Computed values

| Crystal | Space group | Case | Method | Remark | Top optical phonon [cm⁻¹] | experiment |
|---|---|---|---|---|---|---|
| hexagonal CoPd5 | P-62m | - | r2SCAN | doubtful: the run may have ended in a false, metastable or unconverged electronic or spin state; without LO-TO splitting | 195 | - |
| tetragonal rubidium azide | P4/mmm | keeping the KN3 lattice | PBEsol | without LO-TO splitting | 2194 | unstrained RbN3 (I4/mcm): highest zone-centre phonon 2008 cm⁻¹ (infrared) |
| tetragonal LaFeGe3 | I4mm | (001) biaxial strain, ε = -1.5% | PBEsol | without LO-TO splitting | 318 | - |
| rhombohedral CdHgSeTe | R3m | (0001) plane strained biaxially by +3%, remaining dimensions unchanged | PBEsol | without LO-TO splitting | 158 | - |
| trigonal Mg3SSe2 | P3m1 | - | MACE-MPA-0 (machine-learned potential) | without LO-TO splitting | 361 | - |
| cubic La3AlO | Pm-3m | - | PBEsol+D3(BJ) | without LO-TO splitting | 399 | - |
| orthorhombic Sn3SiGe4 | Amm2 | - | rev-vdW-DF2 | without LO-TO splitting | 315 | - |
| tetragonal MgLa2Y | P4mm | (001) biaxial strain, ε = -0.8% | r2SCAN | without LO-TO splitting | 204 | - |
| rhombohedral KRhF6 | R-3 | pressure: 15 GPa | PET-OMat-S (machine-learned potential) | without LO-TO splitting | 656 | - |
| tetragonal HfV2N | P4/nmm | - | PBEsol | without LO-TO splitting | 548 | - |
| tetragonal Fr2NaBiH2F4 | I4/mmm | - | r2SCAN | without LO-TO splitting | 1192 | - |
| monoclinic Mn2Fe2PdNi | P2/m | - | PBEsol | doubtful; without LO-TO splitting | 316 | - |
| Hg3ZnTe4 | Amm2 | at 1 GPa | SOGGA11 | without LO-TO splitting | 172 | - |
| trigonal In4N2PSb | P3m1 | (0001) biaxial strain, ε = -3% | PBEsol | without LO-TO splitting | 488 | - |
| LaPdGa | C2/m | - | PBEsol | without LO-TO splitting | 186 | - |
| cubic IrGe | P213 | keeping the CoGe lattice | PBEsol | without LO-TO splitting | 332 | - |
| orthorhombic TiCuAl | Imma | - | MACE-MPA-0 (machine-learned potential) | without LO-TO splitting | 425 | - |
| rhombohedral BeHg3TeS3 | R3m | -1.6% axial strain in the [1-100] direction | HSE06 | without LO-TO splitting | 508 | - |
| LiAuMoSe4 | I-4 | - | MACE-MPA-0 (machine-learned potential) | without LO-TO splitting | 307 | - |
| trigonal CsInRuH6 | P312 | - | MACE-MPA-0 (machine-learned potential) | without LO-TO splitting | 1930 | - |
| trigonal SnPbSi | P3m1 | - | PBEsol | without LO-TO splitting | 416 | - |
| hexagonal Y4InAl | P-6m2 | keeping the Sc4InAl lattice | PET-OMat-S (machine-learned potential) | without LO-TO splitting | 304 | - |
| monoclinic bismuth sulphide | P21/m | - | PBEsol | without LO-TO splitting | 261 | - |
| cubic CuAl | Pm-3m | (001) biaxial strain, ε = +0.8% | PBEsol | doubtful: the k-mesh, or the interpolation on it, may be too coarse; without LO-TO splitting | 260 | - |